[PET-MAD-S 1.6 (machine-learned potential)] indium(III) phosphide (P4/mmm, no. 123): volume = 21.7 Å³ per atom; vs experiment: InP (F-43m): volume 25.41 Å³/atom (diffraction)
[DFT-PBE] WFeBa2O6 (Fm-3m, no. 225), (001) in-plane biaxial strain of +2%, no out-of-plane cell relaxation: density of states within about 0.2 eV of the Fermi level = 0.261 states/eV per atom, spin polarisation near the Fermi level = -100 %, largest spin moment on one atom = 3.708 μB; vs experiment: unstrained WFeBa2O6 (I4/m): ordered moment 3.49 μB (for Fe, 10 K, neutron powder diffraction)
[r2SCAN+D4] bismuth oxysulphide (I4/mmm, no. 139): volume = 17.5 Å³ per atom
[PET-OMat-S (machine-learned potential)] GaScYN3 (P3m1, no. 156): lowest optical phonon at the zone centre (negative if imaginary) = 76.72 cm⁻¹
[DFT-PBE] SiSn (P-6m2): density of states within about 0.2 eV of the Fermi level = 0.298 states/eV per atom
[DFT-PBEsol] Ga2InN3 (C222, no. 21): volume = 12.6 Å³ per atom
[PET-OMAD-S (machine-learned potential)] Ag3Cu3Sn2 (Pm) (remark: without LO-TO splitting): highest zone-center phonon = 191 cm⁻¹
[DFT-PBE] Pb2Fe2Lu (I4/mmm, no. 139): calculated band gap = 0.00 eV
[DFT-PBE] titania (anatase), at 8 gigapascals (remark: without LO-TO splitting): highest zone-center phonon = 632 cm⁻¹; vs experiment: TiO2 (anatase, I41/amd) at ambient pressure: highest zone-centre phonon 639 cm⁻¹ (powder, Raman)
[DFT-PBE] HfO2 (P42/nmc), +3% biaxial strain in the (110) plane, other dimensions held: mean distance to the nearest neighbour = 2.067 Å, shortest distance from O to its first shell of neighbours = 2.067 Å, longest distance from O to its first shell of neighbours = 2.067 Å
[DFT-PBE] ordered In0.5Al0.5As0.5Sb0.5 (R3m, no. 160), -3.6% (0001) biaxial strain: lattice constant a = 4.238 Å, lattice constant c = 21.84 Å, density = 4.964 g/cm³, mean distance to the nearest neighbour = 2.554 Å, shortest distance from Al to its first shell of neighbours = 2.472 Å, longest distance from Al to its first shell of neighbours = 2.636 Å
[DFT-PBEsol] AuGaGeTe4 (C2): calculated band gap = 0.20 eV
[Stillinger-Weber (force field)] wurtzite CdTe (P63mc), +0.5% biaxial strain in the (0001) plane: volume = 34.2 Å³ per atom; vs experiment: unstrained CdTe (F-43m): volume 34.01 Å³/atom (diffraction)
[HSE06@PBE] ordered Zr0.5Hf0.5O2 (P-4m2, no. 115): calculated smallest direct gap = 6.450 eV
[DFT-HSE06] Ti2SrPbO6 (P4/mmm, no. 123), at 5 gigapascals: calculated band gap = 2.66 eV; vs experiment: Pb0.5Sr0.5TiO3 (alloy): optical gap 3.55 eV (film)
[DFT-r2SCAN] ordered Ta0.5Nb0.5N (P-6m2, no. 187): density of states within about 0.2 eV of the Fermi level = 0.171 states/eV per atom, mean Fermi velocity = 4.347 10⁵ m/s